Calculated properties

Crystal & measured & Functional & Remark & Highest zone-center phonon frequency [cm⁻¹] \\
\hline
tetragonal perovskite KNbO$_{3}$ & KNbO3 (orthorhombic perovskite, Amm2): highest zone-centre phonon 600 cm⁻¹ (ceramic, 300 K, Raman) & hybrid DFT (HSE06) & without LO-TO splitting & 663 \\